DFT results

r2SCAN+rVV10 run on germanium diselenide in P6₃/mmc finished: density of states within about 0.2 eV of the Fermi energy = 0.441 states/eV per atom, total-energy difference E − E_P41212 = 325.0 meV/atom
LDA (VWN) run on NaCl-type terbium monotelluride finished: density of states within about 0.2 eV of the Fermi energy = 7.674 states/eV per atom, mean magnitude of the group velocity on the Fermi surface = 0.449 10⁵ m/s, spin polarization near E_F = -94.77 %, maximum atom-resolved spin moment = 5.598 μB
GGA-PBEsol run on MnNi₃ in P6₃/mmc (remark: doubtful) finished: density of states within about 0.2 eV of the Fermi energy = 1.312 states/eV per atom, maximum atom-resolved spin moment = 2.913 μB; vs measured: MnNi3 (Pm-3m): ordered moment 3.18 μB (powder, for Mn, ordered, W = 0.905, neutron diffraction)
r²SCAN run on Mg₂In₃ in R3̄m, -4.5% biaxial strain in the (11-20) plane, other dimensions held finished: density of states within about 0.2 eV of the Fermi energy = 0.304 states/eV per atom, strain energy = 38.55 meV/atom, average in-plane stress (tensile positive) = -6.411 GPa
HSE run on molybdenum mononitride in F4̄3m finished: density of states within about 0.2 eV of the Fermi energy = 0.793 states/eV per atom
r2SCAN+rVV10 run on LaCoGe in I4₁md finished: density of states within about 0.2 eV of the Fermi energy = 0.716 states/eV per atom
HSE run on UGe2 in Cmmm, +4.5% biaxial strain in the (100) plane, other dimensions held finished: density of states within about 0.2 eV of the Fermi energy = 0.439 states/eV per atom, spin polarization near E_F = 6.80 %, maximum atom-resolved spin moment = 1.851 μB; vs measured: unstrained UGe2 (orthorhombic, Cmmm): ordered moment 1.4 μB (for U, quoted from earlier experiment)
r²SCAN run on tungsten carbide in P6₃/mmc finished: density of states within about 0.2 eV of the Fermi energy = 0.276 states/eV per atom, G_Hill = 252.8 GPa, Young's modulus E in the Hill approximation = 624.6 GPa, energy relative to the WC-type phase = 236.2 meV/atom, ν_VRH = 0.235, longitudinal acoustic velocity (polycrystalline average) = 6.879 km s⁻¹; vs measured: WC (P-6m2): Young's modulus 704 GPa, Poisson's ratio 0.21 (ceramic), longitudinal speed of sound 6900 m/s; WC (hexagonal, P-6m2): shear modulus 282 GPa